Simulation summary

Rb2AgIBr2 in Pnma, No. 62 by HSEsol → V/N 37 Å³ per atom
SrAc2SeF6 in P-3m1, No. 164 by r2SCANh → V/N 18 Å³ per atom
rocksalt WC, no spin by PBE → V/N 10 Å³ per atom; vs measured: WC (P-6m2): volume 10.32 Å³/atom (diffraction)
BSO4F in Cc, No. 9 by PBE → V/N 12 Å³ per atom
GdTe3 in Cmcm, No. 63 by r2SCAN+rVV10 → V/N 30 Å³ per atom
CaFeP2 in Cccm, No. 66 by r2SCAN → V/N 18 Å³ per atom
YScPd2 in Fm-3m, No. 225 by r2SCAN → V/N 20 Å³ per atom
SrRhSn2 in Cmcm by PBE → V/N 25 Å³ per atom
CsAl2F7 in P2/c by r2SCAN+rVV10 → V/N 13 Å³ per atom
Cs2NiO2(O2) in C2/c, No. 15 by r2SCAN+U → V/N 22 Å³ per atom
FeNi4 in P63/mmc, No. 194 by r2SCAN → V/N 11 Å³ per atom
K2Ra2V3F12 in I4/mmm, No. 139 by r2SCAN+rVV10 → V/N 15 Å³ per atom
NiPd3Al4 in Im-3m, No. 229 by PBE → V/N 14 Å³ per atom
GdPd3S4 in Pm-3n, No. 223 by r2SCAN → V/N 19 Å³ per atom
CaHfO3 in Pnma by r2SCAN+rVV10 → V/N 12 Å³ per atom
Ti2NiCu in Pmmn, No. 59 by PBE → V/N 14 Å³ per atom